ordered Sc₀.₆Ga₀.₄N (R3̄m, no. 166) | PET-OMat-S+D3(BJ) (machine-learned potential) | mean atomic volume 11 A^3/atom
MgSiO₃ (R32, no. 155) | MACE-MPA-0+D3(BJ) (machine-learned potential) | bulk modulus K 215 GPa; vs observed: MgSiO3 (perovskite, Pnma): bulk modulus 260 GPa (isothermal, pressure derivative assumed 4.0, static compression)
CdMg (P-6m2) | LDA (remark: doubtful) | ⟨vF⟩ 11.30 10⁵ m/s
HfZr₂Ba₃O₉ (P3̄m1, no. 164) | PW91 | conduction-band effective mass 0.49 m0
Sb₂As₂Se₃Te₃ (Pm, no. 6), under uniaxial strain of +1.2% in the [100] direction | PBE+D3(BJ) | mean atomic volume 28 A^3/atom
Bi₄SbO₄I (C2/m, no. 12) | PBEsol | mass density 9.374 g/cm^3 | mean nearest-neighbour (NN) spacing 2.497 angstrom | unit cell dimension a 13.35 angstrom | length of lattice vector b 3.937 angstrom | cell length c 8.101 angstrom | lattice angle β of the conventional cell 107.0 deg
Mo₂W₂Se₃Te₅ (P3m1, no. 156), under uniaxial strain of +1% in the [0001] direction | GLLB-SC | conduction-band effective mass 0.44 m0
α-SnSe (Pnma, no. 62) | LDA | bulk modulus K 46 GPa; vs observed: bulk modulus 31.1 GPa (alpha-SnSe, GeS type, orthorhombic Pnma, synchrotron powder XRD in DAC)